Calculated properties

Crystal	Symmetry	Case	Method	Result	lab value
Ni2GeSi	Pmc21	(010) surface, 17.2 Å film	RPBE	computed bandgap 0.0 eV	-
rhombohedral C6Si5Zr	R3	-	HSE06@PBE	computed maximum gap around the Fermi energy 2.103 eV; computed electronic gap between occupied and empty levels 2.103 eV	-
(10-10)-oriented rhombohedral ordered Mg0.5Zn0.5O surface	R-3m	3.5 Å thick film	HSE06@PBE	computed bandgap 3.0 eV	Mg0.5Zn0.5O (alloy, P63mc): band gap 4.5 eV (film)
(11-20)-oriented trigonal AlAsGa2Sb2 surface	P3m1	6.4 Å thick film	DFT (PBEsol)	ionisation energy 4.9 eV	-